Computed values

K3PuSb2Se6 in C2/m / r2SCAN+rVV10 / maximum spin moment within an atomic sphere 4.83 μB
monoclinic GdP₇ in P2₁/c / r2SCAN / maximum spin moment within an atomic sphere 7.02 μB / energy difference E_non-AM − E_AM between the most stable non-altermagnetic and altermagnetic orders -0.2 meV per magnetic atom
tetragonal ZnRuTaO₆ in P4₂nm / r2SCAN / maximum spin moment within an atomic sphere 1.53 μB / energy difference E_non-AM − E_AM between the most stable non-altermagnetic and altermagnetic orders -32 meV per magnetic atom
monoclinic Mn₂TeS₆ in C2/m / r2SCAN+rVV10 / maximum spin moment within an atomic sphere 2.94 μB
Mn2Mo3O8 in P63mc / r2SCAN+U / maximum spin moment within an atomic sphere 4.17 μB / average spin splitting in the highest 1 eV of occupied states 0.007 eV / average spin splitting in the lowest 1 eV of unoccupied states 0.002 eV / energy difference E_non-AM − E_AM between the most stable non-altermagnetic and altermagnetic orders 0.0 meV per magnetic atom; vs experiment: ordered moment 4.2 μB (for Mn, 2 K, neutron powder diffraction)
tetragonal V₄NiRh₄ in I4/mmm / r2SCAN / maximum spin moment within an atomic sphere 0.67 μB
tetragonal CeIr₂B₂C in I4/mmm / r2SCAN / maximum spin moment within an atomic sphere 0.46 μB
triclinic KNa₂CuF₈ in P1̄ / r2SCAN / maximum spin moment within an atomic sphere 0.56 μB